fluorite CdF2, at 8 GPa by rSCAN -> harmonic mean of the directional hole effective masses 2.749 mₑ
orthorhombic Lu3TaO7 in Cmmm, no. 65 by vdW-DF-cx (remark: doubtful) -> harmonic mean of the directional hole effective masses 1.473 mₑ
orthorhombic Si2GeO6 in C222, no. 21, +2% biaxial strain parallel to (001) by LDA (remark: doubtful) -> harmonic mean of the directional hole effective masses 2.688 mₑ
double perovskite Na2LiAlH6, ε_[110] = -1%, uniaxial by PBEsol (remark: doubtful) -> harmonic mean of the directional hole effective masses 0.594 mₑ
Mo4Se7Te in Pm, +4.5% biaxial strain in the (001) plane, other dimensions held by GFN1-xTB (tight binding) (remark: doubtful: it relaxed to a cell whose proportions differ from the given one's by over 8%) -> harmonic mean of the directional hole effective masses 1.306 mₑ, E(ε) − E(0) 34.99 meV per atom, avg. in-plane stress (+ = tension) 5.702 GPa
AlIn3P4 in P-43m, +2% uniaxial strain along [110] by r2SCAN -> harmonic mean of the directional hole effective masses 0.263 mₑ, E(ε) − E(0) 3.000 meV per atom, uniaxial stress σ (positive in tension) 1.959 GPa
orthorhombic PbHg2SeTe2 in Imm2, no. 44 by r2SCAN (remark: doubtful) -> harmonic mean of the directional hole effective masses 0.406 mₑ
NaLiNb2O6 in R3, at 6 GPa by PBE -> harmonic mean of the directional hole effective masses 2.474 mₑ
monoclinic GeSi3O8 in C2, no. 5, under uniaxial strain of -1.5% in the [010] direction, other dimensions fixed by optB88-vdW -> harmonic mean of the directional hole effective masses 2.383 mₑ, E(ε) − E(0) 0.510 meV per atom, uniaxial stress σ (positive in tension) -0.654 GPa
monoclinic ScVAs2Cl2 in Pm, no. 6 by PBE+D3(BJ) (remark: doubtful) -> harmonic mean of the directional hole effective masses 1.610 mₑ
trigonal CdHgZn6S8 in P3m1, no. 156 by PBE+D3(BJ) -> harmonic mean of the directional hole effective masses 0.480 mₑ
rhombohedral LaBiAl2O6 in R32, no. 155 by WC -> harmonic mean of the directional hole effective masses 1.844 mₑ
trigonal Cu4InGa3O8 in P-3m1, no. 164, +1% biaxial strain parallel to (10-10) by PBEsol (remark: doubtful) -> harmonic mean of the directional hole effective masses 1.747 mₑ
hexagonal MgS in P63mc, no. 186, +2% biaxial strain parallel to (0001) by LDA -> harmonic mean of the directional hole effective masses 0.628 mₑ, E(ε) − E(0) 5.240 meV per atom, avg. in-plane stress (+ = tension) 1.852 GPa
monoclinic LaCu2AlO4 in C2/m, no. 12, at 2.5 GPa by PBEsol (remark: doubtful) -> harmonic mean of the directional hole effective masses 2.869 mₑ
PtP2SnSe6 in C2, +0.5% uniaxial strain along [001] by r2SCAN+rVV10 -> harmonic mean of the directional hole effective masses 1.975 mₑ
monoclinic Al3GaO6 in Cm, no. 8, -1.5% biaxial strain parallel to (010) by LDA (remark: doubtful) -> harmonic mean of the directional hole effective masses 3.944 mₑ
cadmium thiogallate (CdGa2S4) by PBE -> harmonic mean of the directional hole effective masses 0.519 mₑ; vs observed: hole mass 0.59 m_e (single crystal, 10 K, analysis of measured exciton spectra)
scheelite ThGeO4, -0.75% biaxial strain parallel to (001) by r2SCAN (remark: doubtful) -> harmonic mean of the directional hole effective masses 1.625 mₑ
rhombohedral In2GaAlO6 in R3, no. 146, +1% biaxial strain parallel to (0001) by PBEsol -> harmonic mean of the directional hole effective masses 1.914 mₑ, E(ε) − E(0) 2.313 meV per atom, avg. in-plane stress (+ = tension) 3.849 GPa
rhombohedral GeSi4C5 in R3m, no. 160 by GFN1-xTB (tight binding) -> harmonic mean of the directional hole effective masses 1.042 mₑ
CaCO3 in Pnma, -1% uniaxial strain along [001] by PBE (remark: doubtful) -> harmonic mean of the directional hole effective masses 2.801 mₑ
cubic Ca2TiMnO6 in Fm-3m, no. 225 by PBEsol+U (remark: not the ground state; doubtful) -> harmonic mean of the directional hole effective masses 1.070 mₑ
GeCdZn4O6 in Cm by PBE -> harmonic mean of the directional hole effective masses 2.388 mₑ
monoclinic Ta3NbN4O4 in Cm, no. 8 by r2SCAN (remark: doubtful) -> harmonic mean of the directional hole effective masses 1.203 mₑ
monoclinic Mo4Se4TeS3 in Cm, no. 8, under uniaxial strain of +3% in the [100] direction, other dimensions fixed by GFN1-xTB (tight binding) (remark: doubtful) -> harmonic mean of the directional hole effective masses 1.626 mₑ
Ba2ZrTiO6 in Fm-3m, at 2.5 GPa by r2SCAN (remark: doubtful) -> harmonic mean of the directional hole effective masses 1.233 mₑ
WMoSe4, two-dimensional (2D) nanosheet, in-plane εxx = εyy = +2% by PBE (remark: doubtful) -> harmonic mean of the directional hole effective masses 0.709 mₑ
trigonal TiSi3C4 in P3m1, no. 156 by PBE -> harmonic mean of the directional hole effective masses 0.815 mₑ
trigonal AlGaN2 in P3m1, no. 156 by PBE -> harmonic mean of the directional hole effective masses 0.653 mₑ
LiBiV4O12 in P-1, at 2.5 GPa by LDA+U -> harmonic mean of the directional hole effective masses 0.819 mₑ
tetragonal Sr2HfTiO6 in P4/mmm, no. 123, +1.5% biaxial strain parallel to (110) by PBEsol (remark: doubtful) -> harmonic mean of the directional hole effective masses 1.263 mₑ